DFT results

Compound  Symmetry  experiment  Theory  E_form [eV/atom]
Y2FeAl3  R-3m, no. 166  -  DFT-r2SCAN  -0.43
defect chalcopyrite HgGa2S4  I-4, no. 82  -  DFT-r2SCAN  -0.68
Ba4MgSi2N6  Fddd, no. 70  -  DFT-r2SCAN  -1.15
BaGa2SiSe6  P1, no. 1  -  DFT-HSE06  -1.03
Co5Al  P-62m, no. 189  -  DFT-r2SCAN  -0.07
GaMoF6  R-3, no. 148  -  r2SCAN+U  -2.86
B2 RuAl  Pm-3m, no. 221  formation enthalpy = -124.1 kJ/mol (powder, direct synthesis calorimetry)  DFT-r2SCAN  -0.71
TiVW2  Fm-3m  -  DFT-r2SCAN  0.04
3R-CuGaO2  -  -  r2SCAN+U+rVV10  -1.61
double perovskite Sr2CdTeO6  -  -  HSEsol  -2.08
Hf5ZnSb3  P63/mcm  -  DFT-r2SCAN  -0.57
Mn2CoIn  Imm2, no. 44  -  DFT-r2SCAN  -0.05